PBEsol predicts that CsCl-type CuZr (-1% uniaxial strain along [110]) has a volume of 16.7 Å³ per atom. PBE predicts that NbSi5C3Ge3 [P3m1, no. 156] (+3.6% biaxial strain in the (0001) plane) has a lattice constant a of 3.596 Å, a lattice constant c of 18.01 Å, a density of 4.011 g/cm³, a mean distance to the nearest neighbour of 2.088 Å, a shortest distance from C to its first shell of neighbours of 1.868 Å and a longest distance from C to its first shell of neighbours of 2.147 Å. PBE gives InGaAlN3 [P3m1, no. 156] a bulk modulus of 155 GPa. GFN1-xTB (tight binding) predicts that Ge5Si9 [C2, no. 5] (remark: doubtful) has a mean electron effective mass of 0.35 electron masses. PET-OMat-S (machine-learned potential) predicts that ordered W0.5Mo0.5 [Cmmm, no. 65] (-4.5% biaxial strain in the (001) plane) has an energy relative to the unstrained cell of 109.7 meV/atom and a mean in-plane stress, positive in tension of -26.94 GPa. PBE predicts that ordered Hf0.5Zr0.5SSe [Cm, no. 8] (+1.5% uniaxial strain along [001]) (remark: doubtful) has a mean electron effective mass of 0.49 electron masses. PET-OMat-S (machine-learned potential) predicts that ordered NiSi0.25Ge0.75 [P21/m, no. 11] has a lowest optical phonon at the zone centre (negative if imaginary) of 73.84 cm⁻¹. r2SCAN gives ordered Hf0.5Zr0.5O2 [P-4m2, no. 115] (+1% uniaxial strain along [001]) a hole mass (harmonic mean over directions) of 1.317 m_e. PW91 gives AsNbO4 [Cmmm, no. 65] (remark: doubtful: it includes the strain energy of another functional's geometry) a formation energy of -1.89 eV per atom. MACE-MPA-0 (machine-learned potential) predicts that PdNi2 [Immm, no. 71] (-0.75% uniaxial strain along [001]) has an energy relative to the unstrained cell of 0.337 meV/atom and a uniaxial stress, positive in tension of -1.184 GPa. PBE gives hcp palladium [P63/mmc, no. 194] (+2% biaxial strain in the (10-10) plane) a volume of 15.7 Å³ per atom. In experiments on unstrained Pd (Fm-3m), the volume is 14.71 Å³/atom (diffraction). MACE-MPA-0 (machine-learned potential) predicts that B2 AlCo [Pm-3m] (remark: without LO-TO splitting) has a highest zone-center phonon frequency of 289 cm⁻¹. PBE gives Cu2CdSiO4 [P-3m1, no. 164] a formation energy of -0.82 eV per atom. PBE predicts that PbZnTe2 [I4/mcm, no. 140] (at 2 GPa) has a volume of 27.6 Å³ per atom. MACE-MPA-0 (machine-learned potential) predicts that Sc2GeSiO7 [Cm, no. 8] has a bulk modulus of 148 GPa. PBEsol gives ordered CdSe0.5Te0.5 [Cm, no. 8] (+2% biaxial strain in the (001) plane, other dimensions held) (remark: doubtful: the gap is so narrow that the bands may be inverted) a mean electron effective mass of 0.04 electron masses. PBE predicts that fluorite-type nickel disilicide has a density of states within about 0.2 eV of the Fermi level of 0.304 states/eV per atom, a mean Fermi velocity of 6.818 10⁵ m/s, a shear modulus (Hill average) of 47.36 GPa, a Young's modulus (Hill average) of 128.1 GPa, an elastic constant C11 of 181.3 GPa and an elastic constant C12 of 127.0 GPa. HSEsol predicts that cinnabar-type mercury selenide (+1.5% biaxial strain in the (0001) plane) has a computed smallest direct gap of 1.321 eV. Experiment gives unstrained HgSe (F-43m) a band gap of 0.0 eV (zero-gap material). r2SCAN predicts that CoNiAl2 [P21, no. 4] (-1% uniaxial strain along [100]) has a longest distance from Al to its first shell of neighbours of 2.875 Å and a mean transverse strain of 0.271 %. PBEsol gives Co2ZrSi6 [P-3m1, no. 164] (-2% biaxial strain in the (11-20) plane) a density of states within about 0.2 eV of the Fermi level of 0.317 states/eV per atom, an energy relative to the unstrained cell of 10.38 meV/atom and a mean in-plane stress, positive in tension of -5.812 GPa. PBEsol predicts that Cs3MnBr5 [I4/mcm, no. 140] (remark: doubtful) has a hole mass (harmonic mean over directions) of 2.122 m_e. vdW-DF-cx gives ZnTiO2Cl2 [Pmm2, no. 25] a formation energy of -2.16 eV per atom. PET-OMat-S (machine-learned potential) gives ordered Ga0.75Al0.25As [P-4m2, no. 115] (+1% biaxial strain in the (001) plane) (remark: without LO-TO splitting) a highest zone-center phonon frequency of 360 cm⁻¹. GFN1-xTB (tight binding) gives HfNb3S8 [P-3m1, no. 164] (remark: doubtful: it relaxed to a cell whose proportions differ from the given one's by over 8%) a density of states within about 0.4 eV of the Fermi level of 0.945 states/eV per atom. PBE0 predicts that InGaAlAs3 [Pmm2] (+1.5% uniaxial strain along [001]) has a computed band gap of 1.93 eV. PBEsol gives HgSiBi2 [P3m1] (at 3 GPa) (remark: doubtful) a mean Fermi velocity of 4.970 10⁵ m/s. PBE+D3(BJ) predicts that Ag2H2PCl [Amm2, no. 38] (at 12 GPa) has a lattice constant a of 3.398 Å, a lattice constant b of 4.051 Å, a lattice constant c of 10.63 Å, a density of 6.451 g/cm³, a mean distance to the nearest neighbour of 1.882 Å and a shortest distance from Ag to its first shell of neighbours of 2.040 Å. r2SCAN gives Pt6GeSi2 [P-6, no. 174] (+3% biaxial strain in the (0001) plane, other dimensions held) a mean distance to the nearest neighbour of 2.452 Å, a shortest distance from Si to its first shell of neighbours of 2.419 Å and a longest distance from Si to its first shell of neighbours of 2.740 Å. rigid-ion Morse (force field) gives ordered Mg0.5Zn0.5O [P3m1, no. 156] (P3m1 order with 17% unlike pairs) an energy relative to the P3m1 order with 33% unlike pairs of 0.169 meV/atom. HSE06 predicts that rock-salt germanium monosulfide [Fm-3m, no. 225] (remark: doubtful: the gap is so narrow that the bands may be crossed or inverted) has a computed band gap of 0.09 eV. Experiment gives GeS (Pnma) a band gap of 1.59 eV (single crystal, room-temperature absorption). PBEsol predicts that Sr2SnNbO6 [P4/mmm] has a volume of 13.4 Å³ per atom. PBE predicts that ZrAl2 (zirconium dialuminide) [Fd-3m, no. 227] (remark: doubtful: differences from other cells or methods may come from unequal k-meshes, smearings or other settings) has a shear modulus (Hill average) of 91.63 GPa, a Young's modulus (Hill average) of 216.8 GPa, an elastic constant C11 of 242.7 GPa, an elastic constant C12 of 49.50 GPa, an elastic constant C44 of 88.47 GPa and a Poisson's ratio (Hill average) of 0.183.